Calculated properties

| compound | symmetry | system | method | result | experiment |
|---|---|---|---|---|---|
| Mg3Ir2RhSi3 | P-62m | - | PET-OMAD-S (machine-learned potential) | bulk elastic modulus 155 GPa | - |
| CsTlTiCl5Br | Imm2 | - | r²SCAN+SOC | volume 30 Å³/atom | - |
| CsKSe | P42/mmc | - | HSE06 hybrid DFT | softest optical mode frequency at q = 0 (negative if unstable) 42.95 cm-1 | - |
| PtNiGa | P63/mmc | - | HSE06 hybrid DFT | D(E) averaged from about 0.2 eV below to about 0.2 eV above EF 0.225 states/eV per atom | - |
| LiAg3 | Pm-3m | - | r2SCAN meta-GGA | D_calc 8.300 g cm⁻³; average distance from each atom to its closest neighbor 2.859 Å; a 4.044 Å; mean distance between the lithium site and the 12 closest atoms 2.859 Å | - |
| dilithium peroxide (LiO) | P42/mnm | -3% equibiaxial strain in (001) | PET-MAD-S 1.6 (machine-learned potential) | strain energy Es 3.156 meV per atom; ⟨σ∥⟩ (tension positive) -1.706 GPa | - |
| Ti4CN2 | I4/mmm | - | r2SCAN meta-GGA | calculated band gap Eg 0.0 eV | - |
| FeSi | Pm-3m | at 12 GPa | r2SCAN meta-GGA | D(E) averaged from about 0.2 eV below to about 0.2 eV above EF 0.324 states/eV per atom; mean carrier speed at the Fermi energy 1.671 10⁵ m/s; polycrystalline shear modulus in the Voigt-Reuss-Hill approximation 161.8 GPa; E_VRH 416.5 GPa; elastic tensor component C11 575.4 GPa; elastic tensor component C12 200.6 GPa | FeSi (P213) at ambient pressure: shear modulus = 116.5 GPa (ultrasonic interferometry with synchrotron X-rays), Young's modulus = 312 GPa (polycrystal, 273 K, flexural resonance) |
| SrIr5 | P6/mmm | - | BEEF-vdW | volume 18 Å³/atom | - |
| Ca2FeO3 | P-3m1 | - | ωB97X | largest atomic spin magnetic moment 3.668 Bohr magnetons | - |
| Ga3In2Bi5 | I-4m2 | ε_biax = +2.4% in the (100) plane, all other strains zero | DFT (PBEsol) | softest optical mode frequency at q = 0 (negative if unstable) 25.41 cm-1 | - |
| strontium carbonate (SrCO3) | R3m | under uniaxial strain of +1.5% in the [0001] direction | HSE06+BSE | binding energy of the first direct exciton 2.146 eV; refractive index n at 589 nm with electron-hole interaction 1.757 | unstrained SrCO3 (Pnma): refractive index = 1.61 (at 589 nm) |
| Hf3Al2B4 | R32 | under uniaxial strain of -0.8% in the [1-100] direction | DFT (PBEsol) | softest optical mode frequency at q = 0 (negative if unstable) 114.6 cm-1 | - |
| Cd5SSeTe3 | R3m | - | r²SCAN+D3(BJ)-ATM | calculated minimum direct band gap 0.604 eV | - |
| Al7P6As | R3m | - | DFT (PBEsol) | softest optical mode frequency at q = 0 (negative if unstable) 49.95 cm-1; ε∞ (isotropic average) 8.463; average lattice thermal conductivity at 300 K 43.65 W/(m K); κL perpendicular to c at 300 K 51.49 W/(m K); c-axis κ_lat at 300 K 27.96 W/(m K); κl,avg (300 K, no isotope scattering) 43.65 W/(m K) | - |
| NaLiMgS2 | P3m1 | - | r2SCAN meta-GGA | E_form -1.5 eV per atom | - |